{"formula": "Ra2Be4AsP3", "sg": "Amm2", "xc": "HISS", "calculated minimum direct energy gap [eV]": 1.344}
{"formula": "Al4NAs2Bi", "sg": "I-4", "xc": "DFT (LDA)", "remark": "doubtful: it includes the strain energy of another functional's geometry", "formation energy [eV atom⁻¹]": -0.42}
{"formula": "BeSe", "sg": "P4/nmm", "case": "+1% uniaxial strain along [100]", "xc": "r2SCAN+D3(BJ)", "energy relative to the unstrained structure [meV atom⁻¹]": 0.724, "σ (uniaxial, tension positive) [GPa]": 1.248}
{"formula": "Ba3CoO6", "sg": "C2/m", "case": "on the lattice of Ba3IrO6", "xc": "DFT (PBEsol)", "remark": "doubtful: two programs disagree under PBEsol", "largest on-site spin moment [μB]": 1.565}
{"formula": "HgZn4STe4", "sg": "R3m", "xc": "PET-MAD-S 1.6 (machine-learned potential)", "volume per atom [Å3/atom]": 27.9}
{"formula": "RbBe2F5", "sg": "C2", "case": "[010]–[100] shear strain: +3%", "xc": "DFT (PBEsol)", "static ε_r": 5.2}
{"formula": "KNa2Au3P2", "sg": "R-3m", "xc": "rev-vdW-DF2", "remark": "doubtful: the gap is so narrow that the bands may be inverted", "direction-averaged hole mass m_h (harmonic mean) [m_0]": 0.191}
{"formula": "VRu", "sg": "Cmmm", "xc": "hybrid DFT (HSE06)", "volume per atom [Å3/atom]": 13.2, "observed": "VRu (Pm-3m): volume 13.37 Å³/atom (diffraction)"}
{"formula": "Zr2VSi2", "sg": "P4/mbm", "case": "lattice parameters set to Nb2VSi2 values", "xc": "DFT (PBEsol)", "electron-phonon resistivity at 300 K [μΩ·cm]": 13.2}
{"formula": "SrPbS2", "sg": "P4/mmm", "xc": "DFT (PBEsol)", "transverse acoustic velocity v_T in polycrystalline form [km/s]": 2.341, "elastic Debye temperature θ_D [K]": 261.6}
{"formula": "MgSb2", "sg": "Pna21", "xc": "DFT (r2SCAN)", "formation energy [eV atom⁻¹]": -0.22}
{"formula": "MgScCuTe3", "sg": "P2_1/m", "xc": "DFT (r2SCAN)", "volume per atom [Å3/atom]": 25.7}